Calculated properties

Crystal, Symmetry, Case, Method, Remark, Result, observed
TaAs, "I4_1md, #109", -, rev-vdW-DF2, -, volume 17.6 Å^3/atom, -
ordered Sn0.4375Ge0.1875Si0.375, "Pm, #6", -1.5% biaxial strain in the (010) plane, LDA, -, electronic DOS in a window of about ±0.4 eV centered on the Fermi energy 0.137 states/eV per atom, -
ZrGa2-type TiAl2, -, -, r²SCAN, -, electronic DOS in a window of about ±0.2 eV centered on the Fermi energy 0.394 states/eV per atom, -
GaAlAs2, P3m1, -, GW (G₀W₀@PBE), -, theoretical bandgap energy 1.08 eV, -
ZrSi4C5, "P3m1, #156", -, revTPSS, -, theoretical bandgap energy 1.06 eV, -
tetragonal BaO2, -, -1.5% uniaxial strain along [110], PET-OMat-S (machine-learned potential), -, volume 17.1 Å^3/atom, unstrained BaO2 (I4/mmm): volume 16.52 Å³/atom (diffraction)
WSSe, "R3m, #160", -, PBE+D3(BJ), -, E_form -0.76 eV per atom, -
VPBr, -, isolated sheet, r²SCAN, doubtful, work function Φ 4.12 eV, -
InB2N2As, "Cm, #8", -, GGA-PBEsol, -, volume 16.1 Å^3/atom, -
Co2PtPdNi4, "Pmmm, #47", -, GGA-PBE, -, volume 12.2 Å^3/atom, -
BiGaSe2Te, "P3m1, #156", -, r²SCAN, -, electronic DOS in a window of about ±0.4 eV centered on the Fermi energy 0.192 states/eV per atom, -
HfSTe, -, "isolated sheet, +2.4% biaxial strain in its plane", GGA-PBEsol, -, E_strained − E_unstrained 9.617 meV atom⁻¹; mean in-plane 2D stress (positive = tensile) 1.655 N/m; electronic DOS in a window of about ±0.2 eV centered on the Fermi energy 0.140 states/eV per atom, -
ordered Mg0.6Cd0.4O, "I4/mmm, #139", -, GGA-PBEsol, -, electron effective mass m* 0.23 m_0, -
LiSbSe2, "Cm, #8", -, GGA-PBEsol, -, mean Sb-site bond distance (CN = 3) 2.715 angstrom, -
15R-ZnS, "R3m, #160", -, GGA-PBEsol, -, volume 19.2 Å^3/atom, "volume 19.85 Å³/atom (15-layer polytype, diffraction)"
CdTiP2, "R3m, #160", -, GGA-PBEsol, -, volume 22.8 Å^3/atom, -
Ti8C5, "R-3m, #166", -0.5% biaxial strain in the (11-20) plane, PET-OMat-S (machine-learned potential), -, E_strained − E_unstrained 0.681 meV atom⁻¹; average in-plane stress (σxx + σyy)/2 (tensile > 0) -1.774 GPa, -
Y2MnCoPb2, "P-4m2, #115", -, GGA-PBEsol, -, mass per unit volume 8.809 g/cm³; average nearest-neighbour interatomic distance 2.818 angstrom; length of lattice vector a 4.398 angstrom; cell parameter along the c axis 6.882 angstrom; mean Y-site bond distance (CN = 10) 3.134 angstrom, -
WMnO4, Cmmm, -, GGA-PBEsol, -, mass per unit volume 7.839 g/cm³; average nearest-neighbour interatomic distance 1.948 angstrom; length of lattice vector a 6.483 angstrom; cell length b 6.773 angstrom; cell parameter along the c axis 2.922 angstrom; mean W-site bond distance (CN = 6) 1.966 angstrom, WMnO4 (P2/c): density 7.2 g/cm³
Mg4Ni6SbO12, "P1, #1", -, r²SCAN, -, magnetization M 0.00 μ_B/atom, -
anti-NiAs-type NbN, -, -, GGA-PBE, -, length of lattice vector a 2.983 angstrom; cell parameter along the c axis 5.570 angstrom; mass per unit volume 8.272 g/cm³; average nearest-neighbour interatomic distance 2.215 angstrom, "a = 2.968, c = 5.535 Å (δ (NbN II), hexagonal, X-ray powder diffraction); NbN (hexagonal): density 8.4 g/cm³"
ZnSe2, P63/mmc, -, PBE+D3(BJ), doubtful, electronic DOS in a window of about ±0.2 eV centered on the Fermi energy 0.700 states/eV per atom, -
Ti2Nb2VN5, I4mm, "+2% biaxial strain in the (100) plane, other dimensions held", PET-OMat-S (machine-learned potential), -, E_strained − E_unstrained 14.65 meV atom⁻¹; average in-plane stress (σxx + σyy)/2 (tensile > 0) 10.97 GPa, -
InBP2, R3m, "+2% biaxial strain in the (0001) plane, other dimensions held", r²SCAN, -, theoretical smallest direct gap 0.277 eV, -